First-principles data

DFT (PBEsol) gives tetragonal CrCu₂ZnN (P4/mmm) (-4.5% biaxial strain parallel to (001)) a strain normal to the (001) plane of 2.739 %.
DFT (LDA) gives triclinic WTa₂ (P1̄) a density of states within about 0.2 eV of the Fermi level of 0.941 states/eV per atom.
SevenNet-l3i5 (machine-learned potential) predicts that Cr8Co (I4/mmm) (+1.2% uniaxial strain along [100]) has an energy relative to the unstrained cell of 0.636 meV/atom and a uniaxial stress, positive in tension of 1.445 GPa.
DFT (r2SCAN) gives hexagonal MgPtGa (P6̄2m) a density of states within about 0.2 eV of the Fermi level of 0.356 states/eV per atom and an energy relative to the I4mm structure of -100.3 meV/atom.
SevenNet-0 (machine-learned potential) gives tetragonal Mn₃PtNi₄ (I4/mmm) (remark: doubtful: it relaxed to a cell whose proportions differ from the given one's by over 8%) a lowest optical phonon at the zone centre (negative if imaginary) of 78.55 cm⁻¹.
QSGW gives trigonal GaAlPAs (P3m1) (+3% biaxial strain parallel to (0001)) a calculated band gap of 2.0 eV.
hybrid DFT (HSE06) gives tetragonal Pb₃CdSe₄ (P4/mmm) (-2% biaxial strain parallel to (100)) a calculated smallest direct gap of 0.575 eV.
vdW-DF-cx predicts that Hf3ZrSe3Te5 (P3m1) (at 2 GPa) has a density of states within about 0.4 eV of the Fermi level of 0.255 states/eV per atom.
DFT (LDA) gives hexagonal SnTe₂ (P6₃mc) (remark: doubtful: it relaxed to a cell whose proportions differ from the given one's by over 8%) a density of states within about 0.2 eV of the Fermi level of 0.518 states/eV per atom.
hybrid DFT (HSE06) gives tetragonal In₂BiTe (P4/mmm) (remark: without LO-TO splitting) a top optical phonon of 118 cm-1.
SCAN+rVV10 gives tetragonal TaP (I4₁md) (+2% [001] uniaxial strain) a volume of 16 Å³/atom.
rev-vdW-DF2 predicts that hexagonal HfPo (P6₃/mmc) has a lowest optical phonon at the zone centre (negative if imaginary) of 70.08 cm⁻¹.
DFT (r2SCAN) predicts that trigonal IrGe₄ (P3₁21) (+2% [112̄0] uniaxial strain) has a calculated band gap of 0.0 eV.
MACE-MPA-0 (machine-learned potential) gives orthorhombic GaAl₄PAs₄ (Imm2) an energy of formation of -0.5 eV/atom.
G0W0+BSE predicts that rhombohedral CdSc₂SnO₆ (R3) has a refractive index at 589 nm with excitons of 2.192.
DFT (PBEsol) gives orthorhombic BaCa₃Te₄ (Cmmm) a bulk modulus of 38 GPa.
r²SCAN+rVV10 gives monoclinic LuCoGaO₄ (Cm) (pressurized to 3 GPa) a net moment of 0.0 μB/atom.
rVV10 gives BaLaSe2F (P4/nmm) a calculated smallest direct gap of 0.306 eV.
PET-MAD-S 1.6 (machine-learned potential) predicts that orthorhombic Au₄AgSb (Cmmm) has an energy of formation of 0.1 eV/atom.
MACE-MPA-0 (machine-learned potential) predicts that Sc2CoGa (P4/mmm) has a bulk modulus of 88 GPa.
PBEsol+D3(BJ) gives Ca2PbI6 (P-31m) a lowest optical phonon at the zone centre (negative if imaginary) of 19.23 cm⁻¹.
vdW-DF-cx predicts that monoclinic Ta₃NbC₅ (Cm) has a density of states within about 0.2 eV of the Fermi level of 0.382 states/eV per atom.
PBE+U gives KNi3F10 (I-42m) a net moment of 0.0 μB/atom.
DFT (PBEsol) gives Ir2P5O12 (C2/m) an energy of formation of -1.2 eV/atom.
LDA (VWN) gives orthorhombic CrIr₂ (Cmcm) a density of states within about 0.2 eV of the Fermi level of 0.715 states/eV per atom.
DFT (LDA) gives tetragonal Ag₇Cu (P4/mmm) (remark: doubtful: it includes the strain energy of another functional's geometry) an energy of formation of 0.1 eV/atom.
HSE06+D3(BJ) gives trigonal Zr₂Pt₂Se₅Te₃ (P3m1) (+1.2% biaxial strain parallel to (0001)) a density of states within about 0.4 eV of the Fermi level of 0.212 states/eV per atom.
hybrid DFT (HSE06) predicts that monoclinic Ba₂La₂Cu₂Se₃S₃ (Pm) (+1.5% biaxial strain parallel to (001)) has a volume of 28 Å³/atom.
rev-vdW-DF2 predicts that BaIn2O4 (R-3m) has a mean electron mass of 0.37 m_e.
hybrid DFT (HSE06) predicts that tetragonal Na₃MnCl₅ (I4/mcm) has a volume of 25 Å³/atom.
r²SCAN+D3(BJ) gives MoW3S7Te (P3m1) a hole mass (harmonic mean over directions) of 1.144 m_e.
DFT (r2SCAN) predicts that chalcopyrite MgSiP2 (I-42d) (+1% uniaxial strain along [100]) has a volume of 21 Å³/atom. In the lab, unstrained MgSiP2 (I-42d) shows a volume of 20.65 Å³/atom (diffraction).